According to GW (G₀W₀@PBE), LiAuF$_6$ [R$\bar{3}$] has a computed band gap of 5.5 eV.

In the lab, unstrained Fe0.25Co0.25Ni0.25Pt0.25 (alloy, Fm-3m) shows a saturation moment per atom of 1.456 μB (50 K, isothermal magnetization curve). According to PBEsol, FeCoPtNi [Pmmm] ((010) in-plane biaxial strain of +1.6%, no out-of-plane cell relaxation) has a magnetic moment of 1.4 μB/atom.